spinel lithium molybdate; PBE; average electron effective mass: 2.44 mₑ
ordered Mg₀.₂₅Zn₀.₇₅O [Pm], (010)-plane biaxial strain: +1.5%, cell clamped out of plane; PBEsol+D3; average electron effective mass: 0.19 mₑ
As₃N₅ [Imm2]; PBEsol+D3(BJ); average electron effective mass: 0.27 mₑ
GaInZn₃O₆ [R3m]; LDA; average electron effective mass: 0.16 mₑ; vs measured: GaInZn3O6 (R-3m): electron mass 0.2 m_e (Seebeck coefficient against carrier density)
GaAl3N4 [Pm], +3.6% shear strain between [100] and [010]; r2SCAN; average electron effective mass: 0.29 mₑ
ordered Na₀.₇₅Li₀.₂₅Cl₀.₇₅I₀.₂₅ [R3m]; PBEsol; average electron effective mass: 0.38 mₑ
Al₃Sc₂YN₆ [C2/m], (001) plane strained biaxially by -2%; PBEsol; average electron effective mass: 0.33 mₑ
GeSi₅C₆ [P3m1]; PBEsol; average electron effective mass: 0.46 mₑ
Cd₂ZnSe₂Te [P3m1]; PBEsol; average electron effective mass: 0.06 mₑ
SnO₂ (tin dioxide) [P2₁3]; SCAN; average electron effective mass: 0.40 mₑ; vs measured: SnO2 (rutile, P42/mnm): electron mass 0.24 m_e
ordered Mg₀.₃₇₅Cd₀.₆₂₅Se₀.₂₅Te₀.₇₅ [R3m]; r2SCAN+rVV10; average electron effective mass: 0.20 mₑ
TiHfPbSrO₆ [I4̄]; LAK (remark: doubtful); average electron effective mass: 0.93 mₑ
Cs2TiGe3O9 [P63/m], -1.5% biaxial strain in the (0001) plane; PBE; average electron effective mass: 0.88 mₑ
MgAl2HfO6 [P4/mmm]; PBE; average electron effective mass: 0.35 mₑ
Mo₂CdCaO₈ [I4̄]; PBE; average electron effective mass: 1.13 mₑ
BiSbSTe₂ [R3m], (0001) plane strained biaxially by +1%; LDA (remark: doubtful: the gap is so narrow that the bands may be inverted); average electron effective mass: 0.10 mₑ
Y2HfGeO7 [Cm]; PW91; average electron effective mass: 0.50 mₑ
h-BN [P63/mmc], at 4.5 GPa; GFN1-xTB (tight binding); average electron effective mass: 0.49 mₑ
SrBi2O6 [P-31m]; PBEsol; average electron effective mass: 0.38 mₑ
GeO2 [C2/c], +1% biaxial strain in the (001) plane, other dimensions held; PBEsol+D3(BJ); average electron effective mass: 0.56 mₑ
β-quartz silica, (0001) plane strained biaxially by +3%; PBEsol; average electron effective mass: 0.52 mₑ; vs measured: SiO2 (amorphous): electron mass 0.5 m_e (film, tunnelling effective mass, thermally grown thin oxide, Fowler-Nordheim tunnelling)
PbHf₂SiO₈ [I4̄m2]; mBJ; average electron effective mass: 0.85 mₑ
In2GeSiO7 [Cm], -2% biaxial strain in the (001) plane; PBEsol; average electron effective mass: 0.30 mₑ
FeLa₃O₆ [P3m1]; r2SCAN; average electron effective mass: 6.71 mₑ
As₂O₅ (arsenic pentoxide) [Fdd2], (100)-plane biaxial strain: +2.4%, cell clamped out of plane; LDA; average electron effective mass: 0.65 mₑ
Al₂YLaO₆ [I4̄2m]; PBEsol; average electron effective mass: 0.63 mₑ
Ta₃N₅ (tantalum(V) nitride) [Imm2], (001) plane strained biaxially by +3%; LDA; average electron effective mass: 0.40 mₑ
AgLi₂Cl₃ [Immm], (100) plane strained biaxially by +0.8%; PW91; average electron effective mass: 0.44 mₑ
Na2TaNbO6 [R-3]; PBEsol (remark: doubtful); average electron effective mass: 0.47 mₑ
beta-silicon nitride, ε_[0001] = -1.5%, uniaxial; PBE (remark: doubtful); average electron effective mass: 0.71 mₑ; vs measured: Si3N4 (amorphous): electron mass 0.5 m_e (film, approximate value)
ordered KTa₀.₅Nb₀.₅O₃ [P4/mmm], strained +3.6% in shear between [100] and [001]; AM05 (remark: doubtful); average electron effective mass: 0.40 mₑ
YNa₂S₂F [Cmmm]; PBEsol; average electron effective mass: 0.40 mₑ